cubic perovskite SrFeO3 (space group Pm-3m)
functional: r2SCAN+rVV10
largest atomic moment: 3.15 μB
magnetisation: 0.81 T
size of the spin polarisation at Fermi level: 6 %
lead of parallel spins over the best other order: 8 meV per magnetic atom
measured: ordered moment = 2.7 μB (perovskite, for Fe, 77 K, helical spin structure), saturation moment per atom = 0.7 μB (in a saturating field, 4 K, pulsed-field magnetization along [111])

Sc₇V₉O₂₄ (space group P1, No. 1)
functional: r2SCAN+U
remark: the magnetic order is undecided
largest atomic moment: 1.57 μB
magnetisation: 0.47 T
lead of parallel spins over the best other order: 0.0 meV per magnetic atom

La₁₇Sn₆VO₃₆ (space group P1, No. 1)
functional: r²SCAN
remark: the magnetic order is undecided
largest atomic moment: 1.44 μB
magnetisation: 0.02 T
lead of parallel spins over the best other order: 0.0 meV per magnetic atom

Zn₈MnTa₁₅N₃₂ (space group P1, No. 1)
functional: r²SCAN
remark: the magnetic order is undecided
largest atomic moment: 2.58 μB
magnetisation: 0.05 T
size of the spin polarisation at Fermi level: 28 %
lead of parallel spins over the best other order: 1 meV per magnetic atom

FeCo₃Ni₃ (space group R3m, No. 160)
functional: r²SCAN
largest atomic moment: 2.88 μB
magnetisation: 1.61 T
size of the spin polarisation at Fermi level: 66 %
lead of parallel spins over the best other order: 11 meV per magnetic atom

MnSnTeO₆ (space group P321, No. 150)
functional: r²SCAN
remark: the magnetic order is undecided
largest atomic moment: 4.18 μB
magnetisation: 0.00 T
lead of parallel spins over the best other order: -8 meV per magnetic atom
measured: ordered moment = 5.1 μB (chiral trigonal, MnSb2O6 type, for Mn, 3 K, neutron powder diffraction), saturation moment per atom = 0.5444 μB (chiral trigonal, MnSb2O6 type, powder, 2.5 K, pulsed-field magnetisation)

Mn₃Pd₉In₃Al (space group Pm3̄m, No. 221)
functional: r²SCAN
largest atomic moment: 4.16 μB
magnetisation: 0.21 T
size of the spin polarisation at Fermi level: 4 %
lead of parallel spins over the best other order: -40 meV per magnetic atom

Ti₃P (space group P4₂/n, No. 86)
functional: r²SCAN
largest atomic moment: 0.34 μB
magnetisation: 0.00 T
size of the spin polarisation at Fermi level: 0.00 %
lead of parallel spins over the best other order: -5 meV per magnetic atom

Sc₄IrIn₃ (space group P4/mmm, No. 123)
functional: r2SCAN+rVV10
remark: the magnetic order is undecided
largest atomic moment: 0.40 μB
magnetisation: 0.07 T
size of the spin polarisation at Fermi level: 25 %
lead of parallel spins over the best other order: -1 meV per magnetic atom

Zr15MoO32 (space group P1)
functional: r²SCAN
remark: the magnetic order is undecided
largest atomic moment: 1.08 μB
magnetisation: 0.04 T
lead of parallel spins over the best other order: 0.0 meV per magnetic atom

Ba₂MnGe₂OS₆ (space group P4̄2₁m, No. 113)
functional: r²SCAN
largest atomic moment: 4.21 μB
magnetisation: 0.00 T
lead of parallel spins over the best other order: -10.6 meV per magnetic atom

Hg₈Zn₃VSe₁₂ (space group P1, No. 1)
functional: r2SCAN+rVV10
remark: the magnetic order is undecided
largest atomic moment: 2.14 μB
magnetisation: 0.05 T
size of the spin polarisation at Fermi level: 57 %
lead of parallel spins over the best other order: 0.0 meV per magnetic atom